Calculated properties

We ran r²SCAN+D3(BJ) on tetragonal ordered K0.5Na0.5TaS3 (P4/mmm, No. 123) (pressurized to 8 GPa) (remark: doubtful) and found that its near-Fermi-level density of states (DOS, window half-width ≈ 0.2 eV) is 0.254 states/eV per atom.
We ran TPSS on tetragonal ordered Mn3In0.5Ga0.5C (P4/mmm, No. 123) (-1.5% isotropic strain within the (001) plane) and found that its theoretical bandgap energy is 0.00 eV.
We ran MACE-MPA-0 (machine-learned potential) on monoclinic Tl2ZnZrS4 (thallium zinc zirconium sulfide) (C2/m, No. 12) (remark: without LO-TO splitting) and found that its top zone-centre optical mode is 289 1/cm.
We ran GW (G₀W₀@PBE) on tetragonal CSiO4 (I-4, No. 82) and found that its theoretical bandgap energy is 9.81 eV.
When trigonal ordered W0.5Mo0.5N (P-3m1, No. 164) (+2% isotropic strain within the (11-20) plane) is calculated with GGA-PBE, the near-Fermi-level density of states (DOS, window half-width ≈ 0.2 eV) is 0.468 states/eV per atom and the ⟨vF⟩ is 7.031 10⁵ m/s.
We ran PET-OMAD-S (machine-learned potential) on Ta3Nb5N8 (Pm) (at 8 GPa) and found that its volume per atom is 10.2 Å3/atom.
We ran SCAN on hexagonal BaPt5 intermetallic (P6/mmm, No. 191) (+0.75% isotropic strain within the (0001) plane) and found that its theoretical bandgap energy is 0.00 eV.
When hexagonal Zr4CdGeC2 (P-6m2, No. 187) (cell parameters taken from Zr4ZnGeC2) is calculated with r²SCAN+rVV10, the near-Fermi-level density of states (DOS, window half-width ≈ 0.2 eV) is 0.430 states/eV per atom.
When NbMoN2 (Pmm2) is calculated with GGA-PBEsol, the formation enthalpy is -0.96 eV per atom.
When monoclinic Cr3Fe3GaBi intermetallic (Pm, No. 6) is calculated with PET-OMat-S (machine-learned potential), the lowest ω_opt(Γ) (< 0 if imaginary) is 59.65 1/cm.
We ran r²SCAN on Li3Al2 (R-3m) (remark: doubtful) and found that its cell length c is 14.12 Å and its maximum first-shell bond length around aluminum is 3.207 Å. Experimentally, it has a = 4.508, c = 14.259 Å.
When cubic Cu8O2SeS (F-43m, No. 216) (-3% isotropic strain within the (001) plane) is calculated with rev-vdW-DF2, the harmonic mean of the directional hole effective masses is 0.362 m0.
When monoclinic Ta2W3N5 (tantalum tungsten nitride) (Cm, No. 8) is calculated with GGA-PBEsol, the formation enthalpy is -0.72 eV per atom.
When monoclinic TiSiO4 (P2, No. 3) is calculated with SevenNet-l3i5 (machine-learned potential), the formation enthalpy is -2.89 eV per atom.
When rhombohedral MgZn5O6 (magnesium zinc oxide) (R3, No. 146) (-1% isotropic strain within the (0001) plane) is calculated with rigid-ion Morse (force field), the volume per atom is 11.6 Å3/atom.
We ran GGA-PBE on VSn2 (P6422) and found that its formation enthalpy is 0.14 eV per atom.
We ran GFN1-xTB (tight binding) on tetragonal ordered InP0.5As0.5 (P-4m2, No. 115) (remark: without LO-TO splitting) and found that its top zone-centre optical mode is 327 1/cm.
When rhombohedral Pt3Fe intermetallic (R-3m, No. 166) is calculated with CHGNet 0.3.0 (machine-learned potential), the volume per atom is 14.7 Å3/atom. Experimentally, Pt3Fe (Pm-3m) has a volume of 14.42 Å³/atom (diffraction).
We ran PET-MAD-S 1.6 (machine-learned potential) on rhombohedral ordered Cd0.2Mg0.8S0.6Se0.4 (R3m, No. 160) (remark: without LO-TO splitting) and found that its top zone-centre optical mode is 397 1/cm.
We ran MACE-MPA-0 (machine-learned potential) on orthorhombic ordered PbHf0.5Ti0.5O3 (Imm2, No. 44) and found that its Voigt–Reuss–Hill shear modulus is 49.94 GPa, its VRH Young's modulus is 131.0 GPa, its polycrystalline Poisson's ratio ν (Hill average) is 0.312, its speed of sound (longitudinal, polycrystalline) is 4.535 km/s, its shear sound speed (polycrystalline) is 2.371 km/s and its Debye characteristic temperature from elastic data is 329.4 K.
We ran GGA-PBE on a sheet of ordered Hf0.25Zr0.75Se1.5S0.5 and found that its ionization potential (IP) is 5.54 eV.
When tetragonal CoAgAl2 intermetallic (P4/mmm, No. 123) ([001] axis strained uniaxially by +2%) is calculated with rVV10, the lowest ω_opt(Γ) (< 0 if imaginary) is 78.05 1/cm.
When AgCuCr3O7 (Fmmm) is calculated with PBE+U, the formation enthalpy is -1.62 eV per atom.
We ran HSE03 on cubic LiBaLuTeO6 (F-43m, No. 216) and found that its theoretical direct band gap is 4.226 eV.